Computed values

- antiperovskite NSbSr₃ (space group Pm-3m, no. 221): HSE06 calculated direct band gap 0.97 eV; vs experimental value: band gap 1.15 eV (powder, diffuse reflectance)